First-principles data

CoO5SrTe (space group C2/c) / GGA-PBEsol / V/N: 13.5 Å^3/atom
Ag6Cu (space group R-3) / GGA-PBEsol / V/N: 16.0 Å^3/atom
V-Ni-Cu compound V2NiCu (space group P4/mmm) / GGA-PBEsol / V/N: 11.8 Å^3/atom
Pt3S3Te5Ti (space group Cm) / r2SCAN+D3(BJ) / V/N: 23.5 Å^3/atom
WZ indium phosphide / PET-OMat-S+D3(BJ) (machine-learned potential) / V/N: 25.6 Å^3/atom [expt.: InP (F-43m): volume 25.27 Å³/atom (diffraction)]
barium gold selenide Ba2AuSe (space group Cmcm) / GGA-PBEsol / V/N: 34.0 Å^3/atom
rhombohedral perovskite lanthanum chromite / MACE-MPA-0 (machine-learned potential) (remark: not the ground state) / V/N: 12.3 Å^3/atom [expt.: volume 11.79 Å³/atom (diffraction)]
CGe2Si9Sn2 (space group Cm) / PET-OMat-S (machine-learned potential) / V/N: 20.7 Å^3/atom
strontium zinc oxide (SrZnO2) (space group Cmcm) / rigid-ion Morse (force field) / V/N: 13.9 Å^3/atom [expt.: SrZnO2 (Pnma): volume 13.90 Å³/atom (diffraction)]
hafnium copper silver germanide Hf2CuAgGe4 (space group P-4m2) / PET-OMAD-S (machine-learned potential) / V/N: 16.6 Å^3/atom
cobalt nickel palladium silicide Co2Ni2PdSi10 (space group Imm2) / PET-OMat-S (machine-learned potential) / V/N: 13.6 Å^3/atom
LaNi2SbN (space group Cmcm) / HSE / V/N: 16.1 Å^3/atom
strontium lanthanum fluoride SrLaF5 (space group C2/c) / GGA-PBEsol / V/N: 14.8 Å^3/atom
Ba4Br5P (space group Immm) / HSE / V/N: 40.2 Å^3/atom
gallium aluminum arsenide GaAlAs2 (space group P-3m1) / GGA-PBEsol / V/N: 18.5 Å^3/atom
Mg-Ni-Ga compound MgNiGa (space group P-62m) / r²SCAN / V/N: 14.3 Å^3/atom
platinum cobalt nickel germanide PtCoNi2Ge4 (space group Pm) / r²SCAN / V/N: 13.9 Å^3/atom
tetrapalladium sulfide (Pd4S) (space group P-42_1c) / r²SCAN / V/N: 14.9 Å^3/atom
scandium silver hafnium selenide ScAgHfSe4 (space group Imma) / HSE / V/N: 25.1 Å^3/atom
As3Mg2PSi2 (space group P1) / GGA-PBEsol / V/N: 22.7 Å^3/atom
CoNi3 (space group R-3m) / GGA-PBEsol / V/N: 10.4 Å^3/atom
zinc-blende aluminum phosphide / SOGGA11 / V/N: 20.4 Å^3/atom
cesium silver selenide CsAgSe4 (space group P2_12_12_1) / GGA-PBEsol / V/N: 29.5 Å^3/atom [expt.: volume 30.79 Å³/atom (diffraction)]
CaF2 (space group Fm-3m) / r2SCAN+D4 / V/N: 13.3 Å^3/atom [expt.: volume 13.59 Å³/atom (298 K, diffraction)]